crystal & symmetry & case & method & remark & result & experimental value \\
\hline
GeCrTe3 & R-3 & sheet, 2 layers & MACE-MPA-0+D3(BJ) (machine-learned potential) & - & cleavage energy E$_{cl}$ 0.49 J/m^2 & - \\
In2AsSb & R3m & (11-20) surface, 4.5 Å film & DFT (PBEsol) & - & ionization potential 4.95 eV & - \\
ordered Ge$_{0.125}$Si$_{0.875}$ & #115 & at a (001) biaxial strain of -3% & DFT (PBE) & - & a-axis lattice constant 3.780 Å; c-axis length 11.21 Å & - \\
ordered Sc$_{0.5}$In$_{0.5}$N(001) surface & #141 & 9.1-Å-thick slab & DFT (PBEsol) & - & average nearest-neighbor distance 2.211 Å; vertical distance between the film's topmost and bottommost nuclei 6.899 Å; minimum interatomic distance 2.115 Å & - \\
Al$_8$YTb & #44 & - & DFT (PBEsol) & - & density ρ 4.152 g/cc; average nearest-neighbor distance 2.763 Å; a-axis lattice constant 4.411 Å; b 6.176 Å; c-axis length 13.61 Å; mean separation ⟨d⟩ between terbium and its 13 closest neighbors 3.073 Å & - \\
wolfram (W) & #229 & (111)-oriented surface, 5.5-Å-thick slab & optB86b-vdW & doubtful: it includes the strain energy of another functional's geometry & surface formation energy 3.96 J/m^2 & W (Im-3m): mean surface energy 2.8 J/m² (solid-vapor surface) \\
Al$_3$Cu$_2$Ag & #10 & - & EAM (force field) & doubtful: it relaxed to a cell whose proportions differ from the given one's by over 8% & Hill-averaged shear modulus G$_H$ 38.33 GPa; Young's modulus E in the Hill approximation 103.7 GPa; Poisson's ratio from the Hill-averaged bulk and shear moduli 0.352; polycrystalline longitudinal sound velocity 5.428 km s⁻¹; polycrystalline shear wave velocity 2.591 km s⁻¹; θ$_D$ from the mean sound velocity 349.4 K & - \\
Nb3MoCN2 & I4mm & - & DFT (r2SCAN) & - & a-axis lattice constant 4.397 Å; c-axis length 8.604 Å; density ρ 8.280 g/cc; average nearest-neighbor distance 2.139 Å; minimum interatomic distance 2.138 Å & - \\
tetragonal CsAuCl3 perovskite & I4/mmm & neutral Cl interstitial, 30-atom cell, from the pure elements & PBE+D3 & doubtful: it includes the strain energy of another functional's geometry & defect formation enthalpy ΔH$_f$ 1.05 eV & - \\
antifluorite diberyllium boride(111) surface & - & 15.8-Å-thick slab & DFT (PBE) & - & electron work function 4.11 eV & - \\
nickel (Ni) & #225 & substitutional platinum dopant ($\mathrm{Pt_{Ni}}$), 1 out of 27 & DFT (PBE) & - & mean density of states in a window of roughly ±0.4 eV centred on E$_F$ 1.513 states/eV per atom; spin polarization P close to the Fermi level -70.88 %; net spin magnetic moment per cell 17.87 Bohr magnetons; highest spin magnetic moment among all atomic sites 0.735 Bohr magnetons & - \\
AlGaInP$_3$(010) surface & #8 & 7.9-Å-thick slab & HSE06@PBE & - & calculated energy band gap 2.11 eV & - \\
Li2BaGa2 & I4/mmm & (100) surface, 9.9 Å film & WC & - & mean density of states in a window of roughly ±0.2 eV centred on E$_F$ 0.422 states/eV per atom & - \\
ordered Ge$_{0.5}$Si$_{0.5}$O$_2$(001) surface & #14 & 9.4-Å-thick slab & DFT (PBEsol) & - & EA 4.58 eV & - \\
KCsSe(110) surface & #216 & 8.5-Å-thick slab & revTPSS & - & EA 1.46 eV & - \\
AlGa$_2$InP$_4$ & #38 & neutral antisite indium on the aluminum sublattice ($\mathrm{In_{Al}}$), periodic cell with 32 atoms & DFT (r2SCAN) & - & calculated maximum gap around the Fermi energy 1.559 eV; calculated HOMO-LUMO energy gap ΔE$_{HL}$ 1.559 eV & - \\
PbCdNa$_2$(110) surface & #216 & 5.3-Å-thick slab & WC & - & mean density of states in a window of roughly ±0.2 eV centred on E$_F$ 0.153 states/eV per atom & - \\
B2 ScAl & Pm-3m & - & DFT (PBEsol) & - & volume 18.7 Å^3/atom & - \\
Nb3NiZn & I4mm & (110) surface, 9.3 Å film & PET-OMat-S (machine-learned potential) & - & surface formation energy 1.73 J/m^2 & - \\
AlBNAs & #187 & - & PBE+D3(BJ) & doubtful & average high-frequency dielectric constant 12.49; static refractive index n(0) averaged over directions 3.534 & - \\
Ni2B & I4/mcm & S substituting for B, 25% S & DFT-LDA & - & mean density of states in a window of roughly ±0.4 eV centred on E$_F$ 0.454 states/eV per atom & - \\
AlIn$_4$PAs$_4$(11$\bar{2}$0) surface & #160 & 6.4-Å-thick slab & DFT (r2SCAN) & - & EA 4.50 eV & - \\
B2 CoBe(110) surface & - & 11.0-Å-thick slab & DFT (PBE) & - & average nearest-neighbor distance 2.231 Å; vertical distance between the film's topmost and bottommost nuclei 9.232 Å; minimum interatomic distance 2.217 Å & - \\
LiRh & P-6m2 & neutral Li interstitial, 36-atom cell & DFT (PBEsol) & - & maximum host-atom displacement 0.438 Å & - \\
Ni2AsI & P-6m2 & - & DFT-LDA & - & θ$_D$ from the mean sound velocity 220.6 K & - \\
HfPbBa$_2$O$_6$ & #225 & - & DFT (r2SCAN) & - & a-axis lattice constant 8.446 Å & - \\
ordered Sn$_{0.5}$Ge$_{0.25}$Si$_{0.25}$(010) surface & #8 & 5.5-Å-thick slab & revPBE & - & electron work function 4.15 eV & - \\
pyrite-type PtBi2 & Pa-3 & - & DFT (PBE) & - & volume 26.6 Å^3/atom & volume 25.09 Å³/atom (diffraction) \\
Ga4AsN3 & P-43m & neutral As vacancy, 32-atom cell & RPBE & - & calculated HOMO-LUMO energy gap ΔE$_{HL}$ 0.000 eV & - \\
rock-salt CaSe & Fm-3m & - & DFT (PBE) & - & calculated energy band gap 1.98 eV & band gap 3.85 eV \\
ScGeBiTe$_4$ & #160 & - & rev-vdW-DF2 & - & directionally averaged hole effective mass (harmonic mean) 0.245 m₀; Hill-averaged shear modulus G$_H$ 22.77 GPa; Young's modulus E in the Hill approximation 56.50 GPa; elastic stiffness constant C$_{11}$ 73.21 GPa; elastic stiffness constant C$_{12}$ 19.49 GPa & - \\
W$_3$GeSi$_5$ & #42 & bismuth replacing silicon ($\mathrm{Bi_{Si}}$) (next to 3 Ge, 2 Si and 5 W), 1 out of 15 & PW91 & doubtful: it includes the strain energy of another functional's geometry & energy of substitution 4.18 eV & - \\